DFT results

| compound | symmetry | case | functional | remark | result | expt. |
|---|---|---|---|---|---|---|
| La4PdNi | P4/mcc | (101) surface, 7.1 Å film | r²SCAN | doubtful: it includes the strain energy of another functional's geometry | surface energy per unit area 0.79 J m-2 | - |
| Ca3ZnAl3Sn2 | P-62m | - | r2SCAN+SOC | - | DOS near E_F (about ±0.2 eV) 0.347 states/eV per atom | - |
| Ta2Nb2C3 | R-3m, #166 | - | optB88-vdW | - | DOS near E_F (about ±0.2 eV) 0.360 states/eV per atom | - |
| InAl5Sb6 | Cm, #8 | substitutional Ge on the Sb site (site 6 of 6), site fraction 1/18 | r2SCAN+rVV10 | - | theoretical largest energy gap near the Fermi level 1.122 eV; theoretical energy gap between occupied and unoccupied states 0.000 eV | - |
| AgBSe2 | I-42d | (110) surface, 6.0 Å film | TM | - | EA 3.73 eV | - |
| ordered Ga0.625Al0.375P0.75As0.25 | Cm, #8 | substitutional Si on the P site (site 4 of 6), site fraction 1/12 | r2SCAN+D3(BJ)-ATM | - | theoretical largest energy gap near the Fermi level 1.471 eV; theoretical energy gap between occupied and unoccupied states 0.000 eV | - |
| FrRhF6 | R-3, #148 | - | HISS | - | theoretical energy gap between occupied and unoccupied states 2.945 eV; maximum local spin moment 1.298 μ_B | - |
| Ag3VS3Se | R3m, #160 | substitutional Pb on the Ag site, site fraction 1/12 | GAM | doubtful: it includes the strain energy of another functional's geometry | substitutional energy -0.38 eV | - |
| BaAu2GaGe | P4/nmm, #129 | (100)-oriented surface, 4.6 Å slab | HSE | - | theoretical band gap E_g 0.00 eV | - |
| Zr8In2C3N3 | P-3m1, #164 | substitutional Hf on the Zr site (next to 6 C), site fraction 1/24 | r²SCAN | - | a 3.320 Å; lattice constant c 25.50 Å; mean dopant-site bond length (CN = 6) 2.354 Å; relative change in mean atomic volume -0.198 % | - |
| Nb2Co3Cu | Ama2, #40 | (010)-oriented surface, 4.1 Å slab | GGA-PBEsol | - | surface energy per unit area 2.62 J m-2 | - |
| chalcopyrite CuInS2 | I-42d, #122 | - | r2SCAN+D3(BJ) | - | atomic volume 20.9 A^3/atom | volume 21.04 Å³/atom (diffraction) |
| Ba2ScSnO6 | Fm-3m, #225 | - | GGA-PBEsol | - | DOS near E_F (about ±0.4 eV) 0.710 states/eV per atom | - |
| ZrSn2S2Se4 | P3m1, #156 | substitutional Pb on the Sn site (next to 3 S and 3 Se), site fraction 1/8 | HLE16 | doubtful | theoretical largest energy gap near the Fermi level 0.261 eV | - |
| NiCu2O4 | Fddd | - | HSE | - | DOS near E_F (about ±0.4 eV) 0.169 states/eV per atom; spin polarization P close to the Fermi level -99.61 %; maximum local spin moment 2.007 μ_B | - |
| Ti3Ru | P4/mmm, #123 | - | r²SCAN | - | atomic volume 15.8 A^3/atom | - |
| SnZnSSe | - | free-standing 2D crystal | HSE | - | theoretical largest energy gap near the Fermi level 2.522 eV; theoretical energy gap between occupied and unoccupied states 2.522 eV | - |
| ordered ZnS0.75Te0.25 | Amm2, #38 | neutral vacancy on the S sublattice (site 1 of 2), 32-atom supercell, referenced to the pure elements | r²SCAN | - | formation energy 3.42 eV | - |
| ordered Ta0.5Nb0.5WCo4 | P3m1, #156 | substitutional Fe on the Co site (site 2 of 4), site fraction 1/24 | GGA-PBEsol | - | DOS near E_F (about ±0.4 eV) 1.440 states/eV per atom; spin polarization P close to the Fermi level -0.67 %; M_tot per cell 2.52 μ_B; maximum local spin moment 1.192 μ_B | - |
| La4N2O3 | C2/m, #12 | (010)-oriented surface, 5.5 Å slab | GGA-PBEsol | - | EA 2.00 eV | - |
| La3Bi2S | P-3m1, #164 | - | HSE | - | theoretical band gap E_g 0.00 eV | - |
| MnP-type IrSi | Pnma | (010) surface, 9.7 Å film | rVV10 | - | DOS near E_F (about ±0.2 eV) 0.548 states/eV per atom | - |
| NbV4Ru | Amm2, #38 | - | r²SCAN | - | E_f -0.19 eV per atom | - |
| CdZn2Se3 | P3m1, #156 | - | DFT-LDA | - | theoretical smallest direct gap 0.556 eV | - |